Calculations on 2H-SiC in P6$_{3}$mc (+0.75% (0001) biaxial strain) with PET-OMat-S (machine-learned potential) (remark: without LO-TO splitting) yield a highest zone-center phonon of 798 cm-1. Experimentally, unstrained SiC (3-layer polytype, F-43m) has a highest zone-centre phonon of 795 cm⁻¹ (Raman).

Calculations on AlGaAsSb in P3m1 (-1.5% (0001) biaxial strain) with PET-MAD-S 1.6 (machine-learned potential) (remark: without LO-TO splitting) yield a highest zone-center phonon of 362 cm-1.

With PBE+U, we obtain for a two-dimensional crystal of CrOCl (remark: without LO-TO splitting) a highest zone-center phonon of 595 cm-1.

With Stillinger-Weber (force field), we obtain for Cd$_{3}$HgS$_{3}$Te in Cm (remark: without LO-TO splitting) a highest zone-center phonon of 362 cm-1.

Calculations on HfPbBa$_{2}$O$_{6}$ in P4/mmm with SevenNet-0+D3(BJ) (machine-learned potential) (remark: without LO-TO splitting) yield a highest zone-center phonon of 685 cm-1.

With LDA, we obtain for rock-salt YSb in Fm-3m (remark: without LO-TO splitting) a highest zone-center phonon of 174 cm-1.

With PBE, we obtain for a two-dimensional crystal of MoSe$_{2}$ (remark: without LO-TO splitting) a highest zone-center phonon of 344 cm-1.

Calculations on InAsO$_{4}$ in P3$_{1}$21 with MACE-MPA-0 (machine-learned potential) (remark: without LO-TO splitting) yield a highest zone-center phonon of 875 cm-1.

With PBE, we obtain for PbCaS$_{2}$ in P4/mmm (lattice parameters set to CaPbSe$_{2}$ values) (remark: without LO-TO splitting) a highest zone-center phonon of 148 cm-1.

With revPBE, we obtain for Hf2Au in I4/mmm (+3% biaxial strain in the (001) plane) (remark: without LO-TO splitting) a highest zone-center phonon of 162 cm-1.

With PBE, we obtain for TiSiC$_{2}$ in P3m1 (lattice parameters set to ZrSiC$_{2}$ values) (remark: without LO-TO splitting) a highest zone-center phonon of 671 cm-1.

Calculations on LiRh2As in Fm-3m (at 12 GPa) with PET-OMat-S (machine-learned potential) (remark: without LO-TO splitting) yield a highest zone-center phonon of 468 cm-1.

Calculations on MgO in P4$_{2}$/mnm (lattice parameters set to ZnO values) with PBEsol (remark: without LO-TO splitting) yield a highest zone-center phonon of 612 cm-1. In the lab, unstrained MgO (rocksalt, Fm-3m) shows a highest zone-centre phonon of 396 cm⁻¹ (single crystal, 300 K, infrared spectroscopic ellipsometry).

Calculations on 2H-WSe$_{2}$ in P6$_{3}$/mmc (pressure: 1.5 GPa) with optB88-vdW (remark: without LO-TO splitting) yield a highest zone-center phonon of 294 cm-1. When WSe2 (P63/mmc) at ambient pressure is measured, the highest zone-centre phonon is 310 cm⁻¹ (resonant Raman scattering).

With PBE+D3(BJ), we obtain for 2H-TaS$_{2}$ in P6$_{3}$/mmc (pressure: 6 GPa) (remark: without LO-TO splitting) a highest zone-center phonon of 421 cm-1. Experimentally, TaS2 (2H, P63/mmc) at ambient pressure has a highest zone-centre phonon of 400 cm⁻¹ (Raman spectroscopy).

With TPSS, we obtain for ordered Sn$_{0.5}$Ge$_{0.5}$O$_{2}$ in Cmmm (remark: without LO-TO splitting) a highest zone-center phonon of 780 cm-1.